formula; space group; system; method; remark; result; lab value
Y2Pd2CdHgGe4; C222; -; DFT (r2SCAN); -; "density of states within about 0.4 eV of the Fermi level 0.242 states/eV per atom; highest zone-centre vibration of the computed cell 277.8 cm⁻¹"; -
BaAlGaO4; P1; -; hybrid DFT (HSE06); -; mean electron effective mass 0.41 m_e; -
Pb4CdS5; I4; -; MACE-MPA-0 (machine-learned potential); -; formation energy -0.5 eV/atom; -
vanadium(III) fluoride; Pm-3m; -; DFT (r2SCAN); -; volume 14 Å³/atom; VF3 (R-3c): volume 12.95 Å³/atom (diffraction)
CdMgSSe; P3m1; -1.5% biaxial strain in the (0001) plane; GLLB-SC; -; computed smallest direct gap 2.754 eV; -
CdHfSc4; P4/mmm; -; DFT (r2SCAN); -; "density of states within about 0.2 eV of the Fermi level 1.391 states/eV per atom; Drude plasma energy (mean over directions) 3.117 eV; Drude plasma energy (in the basal plane) 3.571 eV; Drude plasma energy (along c) 1.909 eV; resistivity times mean free path, ρλ (mean over directions) 13.27 10⁻¹⁶ Ω m²; resistivity times mean free path, ρλ (in the basal plane) 10.26 10⁻¹⁶ Ω m²"; -
Lu2Pt2Al; Immm; -; DFT (r2SCAN); without LO-TO splitting; highest zone-center phonon frequency 343 cm-1; -
LiO2Cl; C2/c; -; RPA@r2SCAN; doubtful: it includes the strain energy of another functional's geometry; formation energy -0.7 eV/atom; -
YScN2; Pmmn; -0.75% biaxial strain in the (001) plane; PET-OMat-S+D3(BJ) (machine-learned potential); without LO-TO splitting; highest zone-center phonon frequency 584 cm-1; -
molybdenum dinitride; P63/mmc; +0.8% uniaxial strain along [1-100]; DFT-PBEsol; -; "energy relative to the unstrained cell 0.756 meV/atom; uniaxial stress, positive in tension 3.678 GPa"; -
Zr2CSn MAX phase; P63/mmc; -; DFT-PBEsol; without LO-TO splitting; highest zone-center phonon frequency 571 cm-1; -
Mo2W2S7Se; P3m1; -1.5% biaxial strain in the (0001) plane; HSE06+D3(BJ); -; computed band gap 1.1 eV; -
wurtzite AlAs; P63mc; -; hybrid DFT (HSE06); -; computed smallest direct gap 2.541 eV; AlAs (F-43m): smallest direct gap 3.13 eV (Γ point)
ZnHg5S2Te4; P3m1; -; AM05; -; formation energy -0.3 eV/atom; -
TiSnS2Se2; P3m1; at 8 GPa; rVV10; -; volume 20 Å³/atom; -
Mo2CuRh; I4/mmm; on the lattice of Mo2IrRh; DFT-PBEsol; -; "resistivity times mean free path, ρλ (in the basal plane) 5.883 10⁻¹⁶ Ω m²; resistivity times mean free path, ρλ (along c) 9.684 10⁻¹⁶ Ω m²"; -